How well do first-principles methods describe C6H7BrN2O3Pb (P21/c)?

Volume
- lab: 12.17 Å³/atom (296 K, diffraction)
- calculated, r²SCAN+rVV10: 11.71 Å³/atom